Calculated properties

[r2SCAN] rubidium ytterbium bromide (RbYbBr3) (Pnma): net spin moment = 0.00 μ_B/atom
[the Hubbard-I limit (on PBEsol, with multiplets scaled to measurement)] RbEuP2O7 (R3m): Hubbard-I lanthanide valency = 3, charge transfer energy ΔCT from the occupied bands to the 4f shell = 3.44 eV
[r2SCAN+rVV10] mercury tungsten sulfide (Hg5W3S6) (P31m): B0 = 42 GPa
[r2SCAN] Mg4Ni6SiP (R-3m): mass density = 5.51 g/cc, energy relative to the most stable decomposition products = -9 meV per atom, cohesion energy = 4.04 eV atom⁻¹, total density of states (TDOS) at EF = 0.28 per eV per atom
[r2SCAN] manganese iron sulfide (MnFeS2) (I-42d): net spin moment = 0.25 μ_B/atom
[HSE06] sodium copper tin selenide (NaCuSnSe2) (P63mc): net spin moment = 0.00 μ_B/atom
[r2SCAN+U] Li2Mn3Fe2O10 (Cm): mean atomic volume = 9.3 Å3/atom
[r2SCAN] CuZn2GaPo4 (Pmn21): mass density = 7.34 g/cc, energy relative to the most stable decomposition products = 42 meV per atom, cohesion energy = 2.49 eV atom⁻¹, total density of states (TDOS) at EF = 0.00 per eV per atom